Simulation summary

When cubic MoOSe (001) (space group P213) (5.6 Å thin film) is calculated with GGA-PBEsol (remark: doubtful: the cells may differ in a second way, such as a distortion that only some of them made, so their differences needn't come from the stated change), the work function is 4.88 eV.
We ran GGA-PBEsol on orthorhombic ordered Zr0.5Ti0.5Si2 (010) (space group Pmmn) (7.2 Å thin film) and found that its work function is 4.26 eV.
We ran GGA-PBEsol on B2 cobalt aluminide (110) (6.0 Å thin film) and found that its work function is 4.91 eV.
We ran r²SCAN on neutral Va_Te (next to 2 In and 1 Sb) in a sheet of InSbTe3 (20 atoms/cell) and found that its work function is 4.70 eV.
When tetragonal platinum dibismuthide (100) (space group I4/mmm) (8.5 Å thin film) is calculated with GGA-PBEsol, the work function is 4.46 eV.
We ran GGA-PBEsol on a (11-20) thin film of Si3C (approx. thickness 8 Å, Sn instead of the outermost Si) and found that its work function is 4.11 eV.
We ran r²SCAN on monoclinic WGeSi (010) (space group Cm) (6.9 Å thin film) and found that its work function is 4.36 eV.
When monoclinic ordered Ba0.5Sr0.5Rh2Ge2 (010) (space group C2/m) (8.4 Å thin film) is calculated with GGA-PBEsol, the work function is 3.90 eV.
Experiment gives RuO2 (tetragonal, P42/mnm) a work function of 5.2 eV. We ran GGA-PBEsol on rutile ruthenium(IV) oxide (001) (9.3 Å thin film) and found that its work function is 4.40 eV.
We ran GGA-PBE on the (11-20) surface of HfTaSi2 (space group R-3m) (3.7 Å film) and found that its work function is 4.37 eV.
We ran GGA-PBE on orthorhombic MoGeSi (100) (space group Cmmm) (7.0 Å thin film) and found that its work function is 4.23 eV.
As measured, ZrN (Fm-3m) has a work function of 3.9 eV. When the (001) surface of rock-salt ZrN (space group Fm-3m) (9.1 Å film) is calculated with DFT-LDA, the work function is 2.59 eV.
We ran RPBE on a (10-10) thin film of titanium (approx. thickness 10 Å, Al instead of the outermost Ti) and found that its work function is 4.35 eV.
Measurements on the (111) surface of Cu (Fm-3m) find a work function of 4.9 eV (fcc, (111) face, STM local work function spectroscopy). When fcc copper (111) (4.1 Å thin film) is calculated with PBEsol+D3(BJ), the work function is 4.86 eV.
We ran r²SCAN on tetragonal Hf3C2N (001) (space group I4/mmm) (6.9 Å thin film) and found that its work function is 3.22 eV.
We ran r²SCAN on tetragonal GePb2 (100) (space group I-4m2) (4.7 Å thin film) and found that its work function is 3.96 eV.
We ran DFT-LDA on MnP-type nickel germanide (001) (11.7 Å thin film) and found that its work function is 4.53 eV.
When tetragonal Ti4O5 (100) (space group I4/m) (6.6 Å thin film) is calculated with GGA-PBE, the work function is 2.33 eV.
When NiAs-type chromium antimonide (11-20) (4.0 Å thin film) is calculated with GGA-PBE, the work function is 5.10 eV.
In experiments on PdSe2 (puckered pentagonal layered, Pbca), the work function is 4.88 eV (film, 20 layers, Kelvin probe force microscopy). We ran GGA-PBE on pyrite-type palladium diselenide (100) (12.4 Å thin film) and found that its work function is 4.93 eV.
When an atomically thin sheet of trigonal VTeSe (space group P3m1) (3L) is calculated with PBE+D3(BJ) (remark: doubtful), the work function is 5.00 eV.
We ran GGA-PBEsol on the (110) surface of HfFeSe (space group F-43m) (10.1 Å film) (remark: doubtful) and found that its work function is 3.69 eV.
In experiments on TiN (Fm-3m), the work function is 3.74 eV. When the (001) surface plane of osbornite (titanium mononitride) (8.5 Å thin film) is calculated with GGA-PBEsol, the work function is 2.88 eV.
We ran GGA-PBE on the (010) surface of TiIrO4 (space group P21/c) (4.8 Å film) and found that its work function is 6.03 eV.
We ran DFT-LDA on a (11-20) thin film of CoNiGeSi3 (approx. thickness 8 Å, Ir instead of the outermost Co) and found that its work function is 5.03 eV.
We ran r²SCAN on Nb_Ta in a sheet of TaMoSe4 (doped with 25% niobium) and found that its work function is 5.61 eV.
When monoclinic ordered Mg0.6Zn0.4O (100) (space group C2/m) (4.3 Å thin film) is calculated with GGA-PBEsol, the work function is 5.24 eV.
We ran GGA-PBEsol on tetragonal YPd2Sb2 (100) (space group P4/nmm) (8.9 Å thin film) and found that its work function is 4.14 eV.
We ran GGA-PBE on an atomically thin sheet of tantalum diselenide and found that its work function is 5.36 eV.
Measurements on C (P63/mmc) find a work function of 4.8 eV (film, 7 layers, Kelvin probe force microscopy in ultra-high vacuum). We ran HSE on an atomically thin sheet of graphite (carbon) (space group P63/mmc) (3L) and found that its work function is 4.35 eV.
When hexagonal ordered Hf0.5Zr0.5N (11-20) (space group P-6m2) (9.5 Å thin film) is calculated with GGA-PBE, the work function is 3.81 eV.
We ran DFT-LDA on monoclinic ordered ZrSi0.5Ge0.5 (010) (space group P21/m) (3.9 Å thin film) and found that its work function is 3.86 eV.